At the r2SCAN level, CoTcSrSi₂ in P4/nmm (remark: the magnetic order is undecided) shows a largest atomic moment of 0.74 μB, a magnetisation of 0.06 T, a size of the spin polarisation at Fermi level of 1 % and a lead of parallel spins over the best other order of -0.2 meV per magnetic atom.
According to PBE, ZnRh₆CrC in F4̄3m has a volume of 13 Å³/atom.
At the r2SCAN level, HfEuP₂ in R3̄m shows a volume of 21 Å³/atom.
At the r2SCAN+rVV10 level, TlSbTeSe in R3m shows a density of 7.17 g/cm³, an energy above competing phases of 5 meV/atom and a cohesive energy of 2.90 eV/atom.
According to r2SCAN+rVV10, InBiBa₂Te₅ in Cmc2₁ has a density of 6.20 g/cm³, an energy above competing phases of -23 meV/atom and a cohesive energy of 3.64 eV/atom.
According to HSEsol, magnesium indium telluride (MgIn₂Te₄) in I4̄ has a calculated band gap of 2.0 eV.
At the r2SCAN+rVV10 level, NiPuO2(OH)4·2H2O in I4 shows a largest atomic moment of 1.96 μB, a magnetisation of 0.33 T and a lead of parallel spins over the best other order of 16 meV per magnetic atom.
According to r2SCAN, SrGaSn in P-6m2 has a shear modulus of 30 GPa and a Young's modulus of 73 GPa.
According to r2SCAN+rVV10, W₃S₁₄ in Cm has a magnetic moment of 0.0 μB/atom.
According to r2SCAN, calcium chromite spinel has a largest atomic moment of 2.46 μB, a magnetisation of 0.00 T and a lead of parallel spins over the best other order of -1.2 meV per magnetic atom. Experimentally, CaCr2O4 (Pnma) has an ordered moment of 2.88 μB (for Cr, 1.5 K, neutron powder diffraction).
According to r2SCAN+rVV10, CsCl in P-6m2 has a calculated band gap of 5.4 eV. In the lab, CsCl (CsCl type, Pm-3m) shows a band gap of 8.3 eV (mostly low-temperature values).
At the PBE level, K2SO4 in Cmc21 shows a density of 2.31 g/cm³, an energy above competing phases of 24 meV/atom and a cohesive energy of 4.31 eV/atom. As measured, K2SO4 (α) has a density of 2.66 g/cm³ (293 K).
At the r2SCAN with spin-orbit coupling level, Ba₅Po₃F₄ in P4/mmm shows a spin splitting at the valence edge in r2SCAN of 0.000 meV, a Rashba coefficient of the valence edge in r2SCAN of 0.00 eV Å, a spin splitting at the conduction edge in r2SCAN of 0.000 meV, a Rashba coefficient of the conduction edge in r2SCAN of 0.00 eV Å and a valley splitting of the valence edge in r2SCAN of 0.000 meV.
At the r2SCAN level, ZrCe₂O₆ in P2₁/m shows a shear modulus of 71 GPa and a Young's modulus of 187 GPa.
According to PBE force theorem, IrMnF₆ in P1̄ (transition: Néel) has a Curie-Weiss temperature by the force theorem of 262 K.
At the r2SCAN+rVV10 level, CdNa₂Cl₄ in P4̄ shows a formation energy of -1.8 eV/atom.
At the r2SCAN+rVV10 level, Li2BeGeO4 in I-4 shows a magnetic moment of 0.0 μB/atom.
At the r2SCAN level, Fe₂Zr₂Ba₂As₄O in I4/mmm shows a magnetic moment of 0.0 μB/atom.
According to r2SCAN, Be₂IrRh in Fm3̄m has a magnetic moment of 0.0 μB/atom.
At the PBE level, AuCoS₂ in R3̄m shows a density of 7.76 g/cm³, an energy above competing phases of -58 meV/atom and a cohesive energy of 3.91 eV/atom.
According to HSE06, TaLaCs₄P₄ in I222 has a calculated band gap of 1.3 eV.
At the r2SCAN+rVV10 level, MgNa₂Se₂ in P2₁/c shows a formation energy of -1.4 eV/atom.
According to r2SCAN, Ga₃Pt₅ in Cmmm has a formation energy of -0.6 eV/atom.
At the r2SCAN level, FeSbS in P21/c shows a shear modulus of 105 GPa and a Young's modulus of 247 GPa.
At the HSE06 level, NbNa₆PS₈ in F4̄3m shows a calculated band gap of 3.9 eV.
At the r2SCAN level, ZrLuF₆ in Fm3̄m shows a volume of 19 Å³/atom.
According to r2SCAN+U, CoZrF6 in Amm2 has a density of 3.32 g/cm³ and an energy above competing phases of 117 meV/atom.
According to LDA, BiYSe₃ in Cmc2₁ has a density of 6.54 g/cm³.
According to PBE, YReB4 in Cmmm has a density of 8.49 g/cm³, an energy above competing phases of -8 meV/atom, a cohesive energy of 6.76 eV/atom and a states at Fermi level of 0.31 per eV per atom.
At the r2SCAN+U level, CoCrO(PO4) in C2/c shows a magnetisation of 0.00 T.
According to r2SCAN, SnIrZr in F4̄3m has a volume of 21 Å³/atom. As measured, SnIrZr (P-62m) has a volume of 18.88 Å³/atom (diffraction).
At the r2SCAN+rVV10 level, MgPuO2(OH)4·2H2O in P1 shows a volume of 8 Å³/atom.